Simulation summary

With r2SCAN, we obtain for the (121) face of ErCd4 (space group No. 74) a work function of 3.8 eV.

With r²SCAN+U, we obtain for rhombohedral BiFeO3 (space group R3c) a largest longitudinal piezoelectric strain coefficient of 86.3 pC/N, a largest longitudinal piezoelectric stress coefficient of 4.97 C/m², a largest transverse coefficient e31,f of a clamped film of 5.82 C/m², a hydrostatic piezoelectric coefficient of 27.9 pC/N, a least principal strain coefficient in a field along the polar axis of 5.4 pC/N and a largest piezoelectric shear coefficient of 166.8 pC/N.

Calculations on the (010) face of ordered Mg0.5Cd0.5O (space group No. 33) with r2SCAN yield a surface energy of 1.2 J/m².

Calculations on Y2O2(O2) (space group No. 164) with r2SCAN yield a volume of 14 Å³ per atom. Experiment gives Y2O2(O2) (P21/c) a volume of 17.16 Å³/atom (diffraction).

Calculations on ilmenite NaBiO3 (space group R-3) with AMSET without the carriers' screening of phonons (r²SCAN's bands fitted to HSE06's, with spin-orbit coupling) yield a mobility of holes at 600 K by AMSET of 0.0 cm²/(V s), a peak power factor with holes at 600 K by AMSET of 1.3 μW/(cm K²), a Seebeck coefficient with 10¹⁹ holes per cm³ at 600 K by AMSET of 703 μV/K, a peak figure of merit with holes at 600 K for an assumed lattice of 0.08, a mobility of holes at 600 K by AMSET along the second-best axis of 0.0 cm²/(V s) and a rate at which polar phonons scatter holes in the pure crystal at 600 K of 534.1 per ps.

Calculations on Cs2LiAlCl6 (space group No. 164) with r²SCAN+rVV10 yield an energy of formation of -2.2 eV per atom.

Calculations on CsCl-type CaPd (space group Pm-3m) with isotropic Eliashberg theory in r²SCAN yield a superconducting temperature by isotropic Eliashberg theory in r2SCAN of 0.0 K.

With r2SCAN, we obtain for the (001) face of Ba(BF4)F (space group No. 11) a surface energy of 0.2 J/m².